First-principles data

W<sub>2</sub>SSe<sub>2</sub>Te (space group P3m1), +0.8% equibiaxial strain in (0001)
functional: HSEsol
calculated band gap: 0.92 eV

CaFeOTe (space group P2<sub>1</sub>/m)
functional: SCAN
magnetic moment: 0.00 μB/atom

SrCa<sub>2</sub>Cr<sub>3</sub>Ni<sub>3</sub>P<sub>6</sub> (space group F222), P = 9 GPa
functional: r2SCAN meta-GGA
density of states within about 0.4 eV of the Fermi level: 0.526 states/eV per atom

HfMnIr (space group Imma)
functional: PET-OMat-S (machine-learned potential)
remark: without LO-TO splitting
highest zone-center phonon: 320 cm-1

Sc<sub>2</sub>MnAgC (space group P4/mmm)
functional: PBEsol+DMFT
remark: not the ground state
largest lasting moment of a d shell in the paramagnet: 1.697 μB
largest instantaneous moment of a d shell: 2.449 μB
mass enhancement of the quasiparticles: 2.566

TiVO<sub>4</sub> (space group I4<sub>1</sub>md), +2% uniaxial deformation along [100]
functional: AM05
magnetic moment: 0.17 μB/atom

SrCu<sub>2</sub>Se<sub>4</sub> (space group I4<sub>1</sub>/a), +2.4% equibiaxial strain in (001)
functional: r2SCAN meta-GGA
calculated band gap: 0.00 eV

Fe<sub>4</sub>MnRuPt<sub>4</sub>Ni<sub>2</sub> (space group P4mm)
functional: PET-OMat-S (machine-learned potential)
lowest optical phonon at the zone centre (negative if imaginary): 38.96 cm⁻¹

MnPt<sub>2</sub>Al (space group Cmmm), +3% equibiaxial strain in (010)
functional: PBEsol+SOC
remark: not the ground state
magnetic moment: 1.05 μB/atom

H-type La<sub>2</sub>Si<sub>2</sub>O<sub>7</sub>, -0.8% uniaxial deformation along [010]
functional: r2SCAN meta-GGA
static dielectric constant: 13.9

C<sub>6</sub>H<sub>6</sub>Br<sub>2</sub>N<sub>2</sub>O (space group P-1)
functional: N12
calculated band gap: 2.69 eV

Hf<sub>2</sub>CSe MAX phase, +1.6% equibiaxial strain in (0001)
functional: r2SCAN meta-GGA
lattice constant a: 3.485 Å
lattice constant c: 12.27 Å
density: 11.53 g/cm³
mean distance to the nearest neighbour: 2.434 Å
shortest distance from Se to its first shell of neighbours: 2.777 Å
longest distance from Se to its first shell of neighbours: 2.777 Å
experiment: unstrained Hf2CSe (P63/mmc): a = 3.42 Å (powder, 303 K, X-ray diffraction)